Calculated properties

Crystal & Space group & System & expt. & Theory & Result \\
\hline
Ni2TlS2 & I4/mmm & (101) surface, 10.7 Å film & - & SevenNet-l3i5 (machine-learned potential) & surface formation energy 0.16 J m-2 \\
(010) NbW2 surface & Cmmm, #65 & 4.5 Å slab & - & RPBE & work function Φ 4.51 eV \\
Cd5Se2Te3 & Cm & - & - & DFT (PBEsol) & lattice constant a 14.84 Å; length of lattice vector b 4.486 Å; c-axis length 10.96 Å \\
In2AlGaP3As & Pm, #6 & - & - & DFT (PBE) & crystal density 4.225 g/cm^3; average nearest-neighbor distance ⟨d_NN⟩ 2.461 Å; lattice constant a 7.076 Å; length of lattice vector b 4.088 Å; c-axis length 13.63 Å; β angle of the conventional unit cell 100.0 deg \\
(311) fcc lanthanum surface & Fm-3m, #225 & 10.8 Å slab & - & DFT (PBEsol) & average nearest-neighbor distance ⟨d_NN⟩ 3.505 Å; vertical distance between the film's topmost and bottommost nuclei 8.882 Å; shortest interatomic distance d_min 3.483 Å \\
TiSnAs2Te2 & Imm2, #44 & - & - & PET-OMAD-S (machine-learned potential) & cell volume per atom 22.8 A^3/atom \\
MnNiTi2O6 & R3, #146 & - & - & DFT (PBE) & max. atomic spin moment m_s 3.775 Bohr magnetons \\
Ag4Br3Cl & Pm-3m, #221 & zinc incorporated on the silver sublattice (next to 6 Br), substituted fraction x = 1/16 & - & DFT (PBE) & substitutional energy 0.29 eV \\
Ge2SSe3 & C2, #5 & phosphorus incorporated on the selenium sublattice (site 1 of 2), doped at 1 in 18, biaxially strained by +2% in the (100) plane (tetragonal {001}) & - & DFT (PBE) & net spin magnetic moment per cell 1 Bohr magnetons; max. atomic spin moment m_s 0.284 Bohr magnetons \\
La2Al2I & P63/mmc & (11-20) surface, 6.5 Å film & - & DFT (PBEsol) & DOS near E_F (about ±0.2 eV) 0.911 states/eV per atom \\
(110) fct CoPt surface & - & 9.5 Å slab & - & DFT (PBE) & work function Φ 5.07 eV \\
SrTiO3 & Imma & F substituting for O (6-fold site), 16.7% F & - & DFT (PBE) & lattice constant a 5.655 Å; length of lattice vector b 7.847 Å; c-axis length 5.655 Å; mean distance between the dopant and its 2 nearest neighbours 2.167 Å; atomic volume change ΔΩ/Ω_0 2.917 % \\
(010) MgZnO2 surface & Pmc21, #26 & 5.7 Å slab & MgZnO2 (alloy, P63mc): band gap 4.5 eV (film) & DFT (LDA) & computed lowest direct band-gap energy E_dir 2.237 eV \\
AlH3 & R-3c & (11-20) surface, 6.6 Å film & - & DFT (PBEsol) & surface formation energy 0.72 J m-2 \\
InAlO3 & C2/m, #12 & - & - & AM05 & formation energy per atom -2.20 eV per atom \\
Rb4Au7Sn2 & R-3m & Cs substituting for Rb (17-fold site), 1 in 8 & - & PET-MAD-S 1.6 (machine-learned potential) & substitutional energy -0.07 eV \\
Bi4Sb4Se7STe4 & - & nanosheet & - & HSE06@PBE & computed energy band gap 1.42 eV \\
BeZrB & P-6m2, #187 & - & - & DFT (r2SCAN) & computed energy band gap 0.00 eV \\
GeSSe & P3m1 & - & - & r2SCAN+D3(BJ) & computed energy band gap 0.35 eV \\
PdSeS & Pca21, #29 & - & - & DFT (PBEsol) & cell volume per atom 19.7 A^3/atom \\
(001) hafnium oxysulfide surface & P213, #198 & 8.5 Å slab & - & SevenNet-0 (machine-learned potential) & surface formation energy 1.23 J m-2 \\
TiCrC2 & R-3m, #166 & iron incorporated on the chromium sublattice, substituted fraction x = 1/7 & - & MACE-MPA-0 (machine-learned potential) & substitutional energy 1.39 eV \\
Hf3S5Se & Cm, #8 & - & Hf3S5Se (alloy, P-3m1): band gap 1.73 eV (300 K, optical absorption edge) & vdW-DF-cx & computed energy band gap 0.67 eV \\
(11-20) K4ZnP2 surface & R-3m, #166 & 5.7 Å slab & - & HSE06@PBE & IP 2.55 eV \\